| formula | space group | case | functional | result | measured |
|---|---|---|---|---|---|
| TaMoS2Te2 | P-6m2 | - | LDA | formation energy per atom -0.75 eV/atom | - |
| tetragonal AlCoIrW | No. 99 | on the lattice of TiIrCoAl | PBEsol | magnetic moment per atom 0.37 μB/atom | - |
| tetragonal Ba₂O₆SnZr | No. 123 | - | HSE06@PBE | calculated minimum direct band gap 4.375 eV | BaZr0.5Sn0.5O3 (alloy, Pm-3m): band gap 4.2 eV (UV-vis diffuse reflectance at room temperature) |
| monoclinic Co₂Nb₂O₇ | No. 15 | - | PBE+U | volume 15.4 Å3/atom | - |
| orthorhombic CoIrRu | No. 44 | - | optB88-vdW | magnetic moment per atom 0.20 μB/atom | - |
| rhombohedral ordered Mg₀.₂Zn₀.₈O | No. 166 | -1.5% biaxial strain in the (0001) plane, other dimensions held | r2SCAN | average nearest-neighbor distance 2.104 Å; minimum distance from Zn to its nearest neighbors 2.115 Å; maximum first-shell Zn–neighbour separation r_max 2.125 Å | - |
| monoclinic Li₄Mn₃O₈Zn | No. 12 | - | PBE+U | maximum local spin moment 3.870 Bohr magnetons | - |
| tetragonal BaNbO₆ScSr | No. 129 | -3.6% uniaxial strain along [110] | PBE | average lateral strain 0.861 % | - |
| orthorhombic AgAl₆Cu₅ | No. 47 | - | PBE | formation energy per atom -0.13 eV/atom | - |
| monoclinic Nb₃S₈V₃ | No. 6 | +2.4% biaxial strain in the (100) plane | PBEsol | DOS near EF (about ±0.4 eV) 0.520 states/eV per atom; strain energy per atom 10.96 meV/atom; average in-plane normal stress (+ tensile, − compressive) 4.152 GPa | - |
| Sr2ZrPbO6 | Pmm2 | - | PBEsol | formation energy per atom -2.53 eV/atom | - |
| MnP-type nickel germanide | - | at 3 GPa | PBEsol+SOC | DOS near EF (about ±0.2 eV) 0.286 states/eV per atom | - |